Computed values

rSCAN gives In4GaSbAs4 [Imm2, orthorhombic] (remark: doubtful: it includes the strain energy of another functional's geometry) a mixing energy relative to In4GaSb5 and In4GaAs5 in the Imm2 structure of 2.364 meV/atom. HSE predicts that In substituting for Zn (site 1 of 2) in 4H-ZnS [P63mc] (1 in 16) (remark: doubtful) has a net μ_spin per cell of 0.498 μ_B and a maximum spin magnetic moment on a single atom of 0.163 μ_B. GGA-PBEsol gives Nb2O5 [Pmmn, orthorhombic] a volume of 13.9 Å3/atom. Experiment gives Nb2O5 (C2/c) a volume of 11.91 Å³/atom (diffraction). LDA gives a substitutional mercury impurity at the aluminum site (Hg_Al) (site 1 of 5) in Al5As4Sb [R3m, rhombohedral] (1 in 20) (remark: doubtful) a net μ_spin per cell of 0.000 μ_B and a maximum spin magnetic moment on a single atom of 0.000 μ_B. GGA-PBEsol gives diamond cubic Si (111) [Fd-3m, cubic] (9.4 Å film, hydrogen-capped) an ionization energy of 4.79 eV. GGA-PBEsol predicts that Ge substituting for Si (site 1 of 2) in Ta6Ni16Si7 [Fm-3m] (1 in 7) has an energy of substitution of 1.18 eV. rSCAN gives zinc-blende GaSb [F-43m, cubic] a theoretical largest spacing between adjacent energy levels near the Fermi level of 0.445 eV and a theoretical energy separation between the highest filled and lowest empty states of 0.445 eV. Experiment gives it a band gap of 0.7 eV (zincblende, 300 K). GGA-PBEsol predicts that a neutral hydrogen vacancy (V_H) in manganite (HMnO2) (32-atom cell, from the pure elements) (remark: doubtful) has an energy of formation of 1.11 eV. rev-vdW-DF2 gives a sheet of alpha-SnSe [Pnma] (4 layers) an electron affinity (EA) of 3.87 eV. When SnSe (orthorhombic (GeS-type, Pnma)) is measured, the electron affinity is 4.03 eV ((100) face, photoemission plus optical absorption). revPBE predicts that Hf2ZrC3 [P-3m1] has a N(E) within ~0.4 eV of EF of 0.145 states/eV per atom. LDA predicts that a substitutional bromine impurity at the sulfur site (Br_S) in HfTiS2Se2 [P-3m1, trigonal] (25% Br) has a N(E) within ~0.4 eV of EF of 0.422 states/eV per atom. GGA-PBE gives NaBiSSe (11-20) [R3m, rhombohedral] (6.1 Å film) a theoretical bandgap energy of 0.72 eV. GGA-PBE gives the (010) surface of MoSi2C3 [Imm2] (14.5 Å film) a workfunction of 5.21 eV. BLYP gives the (001) surface of HfNbO4 [P21/c] (5.3 Å film) a theoretical bandgap energy of 0.00 eV. GGA-PBE predicts that a slab model of the (001) surface of Rh (about 12 Å thick, with Pd for the outermost Rh) has a mean NN distance of 2.688 angstrom, a thickness excluding van der Waals radii of 9.611 angstrom and a dNN between a substituted site and the rest of the film of 2.742 angstrom. SCAN predicts that a substitutional Zn impurity at the B site in CaB2H8 [No. 84] (25% Zn) (remark: doubtful) has a net μ_spin per cell of 0.200 μ_B and a maximum spin magnetic moment on a single atom of 0.050 μ_B.